DFT results

At the MACE-MPA-0 (machine-learned potential) level, orthorhombic TiBaO3 (under uniaxial strain of +3% in the [100] direction) shows a volume of 13.5 Å³ per atom. In experiments on unstrained TiBaO3 (Amm2), the volume is 12.87 Å³/atom (diffraction).